Calculated properties

Formula, Symmetry, Case, Theory, Remark, Result, experiment
InAlAsSb, R3m, "Ge substituting for As, 1 in 7", GGA-PBEsol, -, ΔE_sub 0.7 eV, -
Nb3SnS8, -, sheet, GGA-PBEsol, -, formation energy -0.8 eV/atom, -
orthorhombic Mo3Ru5, Pmm2, "Pb at the Mo position (PbMo) (next to 4 Mo and 8 Ru), biaxial ε∥ = +3% in (001) ∥ {10-10}_hex of the parent lattice, 1 of every 12", MS2, -, mean density of states in a window of roughly ±0.4 eV centred on EF 0.936 states/eV per atom, -
Al2CO, P-6m2, "(11-20) surface, 3.5 Å film", r2SCAN+rVV10, doubtful: it includes the strain energy of another functional's geometry, γ_surf 1.4 J/m^2, -
monoclinic ZnCdSn2O6, Cm, -, GGA-PBE, -, volume 14 Å³/atom, -
orthorhombic SnSiO4, Cmmm, "(010) facet, 6.4-Å-thick slab", HSE06@PBE, -, IP 8.8 eV, -
trigonal Nb2CN, P3m1, "Ta at the Nb position (TaNb) (site 1 of 6), x_Ta = 5.56%", r²SCAN, -, cell parameter a 3.033 Å; c lattice constant 16.44 Å; average distance from the impurity site to the 6 nearest atoms 2.208 Å; ΔV/V (per-atom volumes) -0.011 %, -
monoclinic Sn4GeSi3, Pm, -, LDA, -, formation energy 0.1 eV/atom, -
monoclinic In3GaSb4, Cm, -, GGA-PBE, -, volume 35 Å³/atom, -
orthorhombic PdNiSi, Amm2, "(010) facet, 16.9-Å-thick slab", GGA-PBEsol, -, calculated band gap 0.0 eV, -
monoclinic AgCuF4, P21/c, "2D sheet, 1 monolayer", MS2, -, electron affinity (EA) 7.1 eV, -
monoclinic AlInO3, C2/m, -, GGA-PBE, -, calculated band gap 2.3 eV, -
trigonal GeSi2C3, P3m1, "Al at the Si position (AlSi) (site 3 of 4), x_Al = 25%", GGA-PBE, -, calculated width of the largest electronic gap close to EF 1.317 eV; calculated energy gap between occupied and unoccupied states 0.000 eV, -
Ru2GaP, P21, "(100) surface, 14.1 Å film", GGA-PBE, doubtful: it includes the strain energy of another functional's geometry, γ_surf 1.9 J/m^2, -
orthorhombic CuInSnO4, Imma, -, MACE-MPA-0 (machine-learned potential), -, formation energy -1.3 eV/atom, -
trigonal Li5In4, P-3m1, "Cd at the In position (CdIn) (next to 3 In and 11 Li), substituted fraction x = 1/16", GGA-PBEsol, -, mean density of states in a window of roughly ±0.4 eV centred on EF 0.188 states/eV per atom, -
hexagonal MnBi, P63/mmc, "(10-10) facet, 7.5-Å-thick slab", GGA-PBEsol, -, net magnetic moment μ 1.8 μB per atom, -
hexagonal Ta2NbN3, P-62m, "(10-10) facet, 9.0-Å-thick slab", GGA-PBEsol, -, mean density of states in a window of roughly ±0.2 eV centred on EF 0.498 states/eV per atom, -
TiGeSi2N4O2, P1, -, MACE-MPA-0 (machine-learned potential), -, "speed of sound (shear waves, polycrystal) 3.947 km s⁻¹; Debye temperature ΘD from the average sound velocity 547.4 K", -
monoclinic TaMoO4, Pm, -, rev-vdW-DF2, -, volume 12 Å³/atom, -
trigonal InAl3N4, P3m1, "(11-20) facet, 4.8-Å-thick slab", r²SCAN, -, γ_surf 2.0 J/m^2, -
MgTiO3, -, "N at the O position (NO) in a sheet, substituted fraction x = 1/18", GGA-PBEsol, -, cell parameter a 5.157 Å; thickness d from the bottommost to the topmost atom 3.093 Å; average distance from the impurity site to the 3 nearest atoms 2.006 Å; per-atom area change ΔA/A0 0.598 %, -
orthorhombic Hf2TiC3, Immm, "(001) facet, 19.1-Å-thick slab", PW91, -, work function 3.4 eV, -
tetragonal NbAs, I41md, "(100) facet, 8.6-Å-thick slab", HSE, -, calculated band gap 0.0 eV, "bulk NbAs (I41md): band gap = 0 eV (metallic, no gap)"
CuAu-type LiBi, -, -, r2SCAN+D3(BJ), -, mean density of states in a window of roughly ±0.2 eV centred on EF 0.310 states/eV per atom; ⟨vF⟩ 13.92 10⁵ m/s, -
Hf5ZrN8, R-3m, -, PET-OMat-S (machine-learned potential), -, volume 13 Å³/atom, -
In2GaAs3, Cc, "(010) surface, 6.3 Å film", SevenNet-0+D3(BJ) (machine-learned potential), -, γ_surf 0.7 J/m^2, -
monoclinic GeSiO4, Pc, -, MACE-MPA-0+D3(BJ) (machine-learned potential), -, volume 15 Å³/atom, -
In3Ga2P5, I-4m2, -, GGA-PBE, -, me* 0.06 m₀, -
monoclinic Hf4SSe6Te, Pm, "neutral Se-site vacancy (VSe) (site 2 of 6), supercell size: 24 atoms", LDA, "doubtful: the moment doesn't fit the electron count, so bands are partly filled on this k-mesh", total magnetization of the cell 0.687 Bohr magnetons; largest local magnetic moment (spin contribution) 0.175 Bohr magnetons, -
tetragonal Co2ZrSi2, I4/mmm, "Sb at the Si position (SbSi), substituted fraction x = 1/10", GGA-PBEsol, -, cell parameter a 3.735 Å; c lattice constant 9.725 Å; average distance from the impurity site to the 5 nearest atoms 2.420 Å; ΔV/V (per-atom volumes) 3.115 %, -
monoclinic BaSrAl8, C2/m, "neutral Al-site vacancy (VAl) (site 3 of 3), vs. pure elements, 30 atoms/cell", PET-OMat-S (machine-learned potential), -, formation enthalpy 1.1 eV, -